First-principles data

Compound  Space group  Case  Theory  Remark  Result  experiment
C5H5N3O  No. 2  P = 6 GPa  rVV10  -  lowest optical-branch frequency at the BZ center (negative for an imaginary mode) 69.58 cm⁻¹  -
Cu3FeTa4  No. 47  -  DFT (PBEsol)  -  net magnetization 0.11 μB per atom  -
C2F3N  No. 14  P = 1.5 GPa  r²SCAN+D3(BJ)  -  cell volume per atom 12.7 Å³ per atom  -
Zr5Si4  R-3m  +1.5% biaxial strain in the (0001) plane  DFT (r2SCAN)  -  lattice parameter a 4.021 Å; lattice parameter c 39.45 Å; D_calc 5.127 g/cm3; mean nearest-neighbour (NN) spacing 2.669 Å; shortest Si–neighbor distance in the first coordination shell 2.613 Å; maximum first-shell bond length around silicon 2.771 Å  unstrained Zr5Si4 (P41212): density = 5.682 g/cm³ (X-ray)
CdF6Mo  No. 148  -  DFT (r2SCAN)  -  lattice parameter a 5.221 Å; lattice parameter c 14.99 Å; D_calc 4.536 g/cm3; mean nearest-neighbour (NN) spacing 1.994 Å; shortest Mo–neighbor distance in the first coordination shell 1.960 Å; maximum first-shell bond length around molybdenum 1.960 Å  -
C4O2Se4  No. 14  +1.5% biaxial strain in (010), no Poisson relaxation  EV93  -  calculated E_gap 2.79 eV  -
GaMg3Rh4  No. 123  -  rMS-RPBEl  -  cell volume per atom 14.6 Å³ per atom  -
Li2CdSTe  P3m1  +4.5% biaxial strain in the (0001) plane  DFT-LDA  -  orientationally averaged effective hole mass (harmonic average) 0.328 mₑ  -
Ag2SiSrTe4  No. 23  -  DFT (PBEsol)  -  E_form -0.44 eV/atom  -
AgAu6Nb  No. 12  uniaxially strained by -1.2% along [001]  WC  -  DOS near E_F (about ±0.2 eV) 0.458 states/eV per atom  -
BeO  P42/mnm  -1% uniaxial strain along [100]  r²SCANh  -  calculated E_gap 9.10 eV  unstrained BeO (wurtzite, P63mc): band gap = 10.6 eV
ZnSnSSe  P63mc  +1% biaxial strain in the (0001) plane  rev-vdW-DF2  -  cell volume per atom 27.0 Å³ per atom  -
InTaO4 (indium tantalate)  No. 36  -  DFT (PBEsol)  -  calculated smallest direct gap 2.331 eV  -
K2VI5Br  I4mm  -  DFT-LDA  -  highest spin magnetic moment among all atomic sites 1.299 Bohr magnetons  -
PbHg2S3  Cc  -  DFT (PBEsol)  -  m_e* 0.30 mₑ  -
Hf7NbC2N2  Pmm2  -  hybrid DFT (HSE06)  -  calculated E_gap 0.00 eV  -
O4TiV  No. 109  -  DFT (r2SCAN)  doubtful: the cell's symmetry or starting geometry may have kept it from a lower structure  mean nearest-neighbour (NN) spacing 1.859 Å; shortest V–neighbor distance in the first coordination shell 1.848 Å; maximum first-shell bond length around vanadium 2.012 Å  -
AgF6HoRb2  No. 87  -  CAM-B3LYP  -  highest spin magnetic moment among all atomic sites 3.927 Bohr magnetons  -
HgMgSe3TeZn2  No. 9  -  DFT (PBEsol)  -  orientationally averaged effective hole mass (harmonic average) 0.174 mₑ; energy per atom referenced to the Cm-ordered phase with 67% unlike pairs -1.517 meV atom⁻¹  -
InNi2Np2  No. 127  -  DFT (r2SCAN)  not the ground state  DOS near E_F (about ±0.2 eV) 1.048 states/eV per atom; near-E_F spin polarization 44.34 %; highest spin magnetic moment among all atomic sites 3.666 Bohr magnetons  -
C4H4N8O2  No. 14  uniaxially strained by -2.4% along [001]  HSE06+D3  -  m_e* 4.47 mₑ  -
S6SnTiZr  No. 146  -  PET-MAD-S 1.6+D3(BJ) (machine-learned potential)  -  modulus of rigidity (Hill average) 23.17 GPa; VRH Young's modulus 57.38 GPa; C11 125.8 GPa; C12 28.64 GPa; C13 12.90 GPa; C33 34.57 GPa  -
K6ZnCdH10  I-42m  +1% biaxial strain in the (001) plane  DFT (r2SCAN)  -  m_e* 0.62 mₑ  -
BaIn2O6Sn  No. 148  -  DFT (r2SCAN)  -  cell volume per atom 16.9 Å³ per atom  -